Calculated properties

We ran DFT-HSE06 on KBeP (P4/nmm, No. 129) and found that its theoretical E<sub>g</sub> is 1.82 eV. When Rb<sub>2</sub>HgCl<sub>4</sub> (P4/mmm, No. 123) is calculated with DFT-HSE06, the theoretical E<sub>g</sub> is 2.95 eV. When MoTe2 (P63/mmc) is measured, the band gap is 1.0 eV (2H). We ran DFT-HSE06 on 2H-molybdenum(IV) telluride and found that its theoretical E<sub>g</sub> is 1.12 eV. When Na<sub>4</sub>Sb(PO<sub>4</sub>)<sub>3</sub> (R32, No. 155) is calculated with DFT-HSE06, the theoretical E<sub>g</sub> is 5.05 eV. We ran DFT-HSE06 on SeS2 (P-3m1) and found that its theoretical E<sub>g</sub> is 0.98 eV. We ran DFT-r2SCAN on CaAg<sub>2</sub> (I4/mmm, No. 139) and found that its theoretical E<sub>g</sub> is 0.00 eV. We ran DFT-HSE06 on silver(I) orthoborate (Ag<sub>3</sub>BO<sub>3</sub>) (R32, No. 155) and found that its theoretical E<sub>g</sub> is 0.00 eV. We ran DFT-HSE06 on Cd<sub>3</sub>PI<sub>3</sub> (Pm, No. 6) and found that its theoretical E<sub>g</sub> is 2.31 eV. When RbTlSe (P4/nmm, No. 129) is calculated with DFT-HSE06, the theoretical E<sub>g</sub> is 1.38 eV. We ran DFT-HSE06 on CaAs<sub>2</sub>O<sub>6</sub> (P-31m, No. 162) and found that its theoretical E<sub>g</sub> is 5.71 eV. When V<sub>2</sub>MoO<sub>8</sub> (Pmn2<sub>1</sub>, No. 31) is calculated with DFT-HSE06, the theoretical E<sub>g</sub> is 1.99 eV. We ran r2SCAN+rVV10 on BaBiPo<sub>2</sub>Te (P4/nmm, No. 129) and found that its theoretical E<sub>g</sub> is 0.00 eV. When CaAuSb (F-43m, No. 216) is calculated with r2SCAN+rVV10, the theoretical E<sub>g</sub> is 0.00 eV. When Ca<sub>4</sub>BiO(BO<sub>3</sub>)<sub>3</sub> (Cm, No. 8) is calculated with DFT-HSE06, the theoretical E<sub>g</sub> is 4.21 eV. When ThScB<sub>4</sub> (P6/mmm, No. 191) is calculated with DFT-PBEsol, the theoretical E<sub>g</sub> is 0.00 eV. When K<sub>3</sub>Ba<sub>2</sub>Bi<sub>3</sub> (I-42m, No. 121) is calculated with DFT-HSE06, the theoretical E<sub>g</sub> is 0.54 eV.